Calculated properties

Ge in Al35Ga12B1N48 at −2% strain by HSE (32% exact exchange) -> energy over the unstrained binaries 85 meV per cation
Ba2Si (Cmcm) by PBE -> energy of formation -0.24 eV per atom [measured: Ba2Si (Pnma): formation enthalpy = -107 kJ/mol (powder, Knudsen effusion vapour pressures)]
Pd5Sr (P6/mmm), (0001) facet by r2SCAN -> surface energy 1.46 J/m²
Cl2HgO2Pb2 (C2/m) by a calculation of effective masses (r2SCAN on HSE06+D3's structure, without spin-orbit coupling) -> hole mass in the lightest direction 0.88 mₑ, hole mass in the heaviest direction 1.29 mₑ, holes' distance to the next band at their edge 1.17 eV, electrons' least distance to the next band, among the states near their edge 0.74 eV, holes' least distance to the next band, among the states near their edge 0.82 eV
Ir3Sn-covered Ir(111) subjected to +1% strain at T = 100 °C by VASP (RPBE) -> lowest exchange energy with the second layer 0.93 eV, CO adsorption energy -1.41 eV, C-O stretch of atop CO 2039 cm⁻¹, CO coverage 0.43 ML
B2NaNbO6 (P2_1) by HSE06 -> theoretical least direct gap 5.33 eV
ClNbO2 (P2_1/m), (001) facet by HSE06, with the vacuum from r2SCAN+rVV10 -> ionisation energy by HSE06 9.14 eV, electron affinity by HSE06 at the most stable face 5.19 eV
Mg2O12Ta3Ti (Cmm2), (010) facet by r2SCAN -> surface energy 0.75 J/m²
LaRuSb (P4/nmm) by r2SCAN -> volume 24.7 Å³ per atom
HfO2: monoclinic HfO2 with 2 C and 2 F added, and 2 O removed, structure f0a300 by our DFT code (PBEsol) -> energy from the start -0.67 eV
Tl2SnCl6 (Fm-3m), (111) surface, against: GaAs by band alignment (HSE06, as a correction to r2SCAN+rVV10) -> barrier for electrons from GaAs by HSE06 -0.61 eV, barrier for holes from GaAs by HSE06 2.63 eV, limiting barrier from GaAs by HSE06 -0.61 eV
BiFS (P2_1/m), (100) facet by r2SCAN+rVV10 -> surface energy 0.44 J/m²
Ca2Cu10H (Amm2) by r2SCAN -> volume 13.8 Å³ per atom
BaGaLa (Pmmn) by r2SCAN+rVV10 -> net moment 0.08 μB per atom
As2CeCsRh5 (P4/mmm) by PBE -> volume 21.3 Å³ per atom
CaPdSi3 (I4mm), (100) surface by r2SCAN -> work function 3.98 eV
CHf2Se MAX phase by r2SCAN -> volume 15.9 Å³ per atom
CF3/As-modified Ge(111) (θ_CF3 = 2/3, θ_As = 1/3) by PBEsol -> grafting energy 0.469 eV per site
LiO2Tl (I4_1/amd) by r2SCAN -> energy of formation -1.24 eV per atom
IrPaZn (Pnma) by PBEsol -> net moment 0.00 μB per atom
PbZnF6 (R-3) by HSE06 -> theoretical band gap 3.92 eV
AcCaNi4 (P6/mmm) by r2SCAN -> energy of formation -0.12 eV per atom
CuAlS2 (P-4m2), (001) surface, against: water by r2SCAN+rVV10 -> semilocal ionisation energy 4.84 eV, semilocal electron affinity 2.79 eV
negatively charged NV center with C at three side sites in 3C-SiC at a strain of (−2%, −2%, +1%) by our DFT code (PBE) -> zero-phonon line 1.103 eV